r2SCAN run on (102)-oriented YBi2O4Br surface [P4/mmm] (remark: on (102), nearest to Bi and O) finished: H2 dissociation barrier starting from the gas-phase molecule at the r2SCAN level = 0.57 eV, H2 dissociation TS energy (r2SCAN) = 0.57 eV
an independent-particle absorption spectrum (r2SCAN, shifted to HSE06's gap) run on zirconium tin oxide (ZrSnO4) [Cmmm], gap: HSE06, wavelength: 589, thickness: 500 finished: calculated absorption onset relative to the band gap = 0.71 eV, n(589 nm) = 2.03, birefringence at a wavelength of 589 nm = 0.120
DD-r2SCANH with spin-orbit coupling run on barium lanthanum palladium oxide (BaLa2PdO5) [P4/mbm] finished: E_g^dir − E_g (DD-r2SCANH) = 0.02 eV
r2SCAN run on 2H-silver indium oxide finished: atomic volume = 14.8 Å³ per atom; vs experiment: AgInO2 (R-3m): volume = 14.63 Å³/atom (diffraction)
r2SCAN run on tetraindium tritelluride (In4Te3) [Pnnm], no spin finished: calculated density = 6.02 g/cc, cohesive energy per atom = 2.74 eV atom⁻¹
r2SCAN run on AgCuZnSiTe4 [I-4], neutral copper vacancy (VCu), Cu-rich finished: formation enthalpy = 0.17 eV
derived from a search for surface states (r2SCAN) run on BiIrS [P213] (remark: may differ on a face or cut of like energy; a narrow gap among heavy atoms, without spin-orbit coupling) finished: surface-to-bulk band gap ratio (semilocal DFT) = 42 %
HSEsol run on ordered AlSb0.25As0.75 [P-43m] finished: calculated E_g (direct) = 1.30 eV, calculated energy gap including spin-orbit interaction = 1.15 eV, calculated density = 3.93 g/cc, E_compound − E_competing phases = 29 meV per atom
HSE06+D3 run on Li2CaGeSe4 [I-42m] finished: magnetic moment per atom = 0.00 μB/atom
r2SCAN+rVV10 run on Y2C2Te [C2/c] finished: shear modulus of elasticity = 40 GPa, Young's modulus (Y) = 103 GPa
r2SCAN run on titanium rhenium silicide (Ti15ReSi16) [Cm] finished: atomic volume = 14.6 Å³ per atom
the study of adsorption in HSE06 (starting from r2SCAN's structures) run on (110)-oriented Ag2HgGeTe4 surface [I-4] finished: E_ads of CO (HSE06) = -0.22 eV
PBEsol run on titanium monoselenide (TiSe) [P63/mmc] finished: magnetic moment per atom = 0.00 μB/atom
HSE06 run on K2RuONBr5 [Pnma] finished: calculated band gap = 3.11 eV
r2SCANh run on copper platinum sulfide (CuPt2S4) [P2/m] finished: calculated E_g (direct) = 1.32 eV, calculated energy gap including spin-orbit interaction = 0.88 eV, calculated density = 7.74 g/cc, E_compound − E_competing phases = -8 meV per atom
HSE06+D3 run on silver cadmium indium sulfide (AgCd2InS4) [Pmn21] finished: calculated band gap = 1.96 eV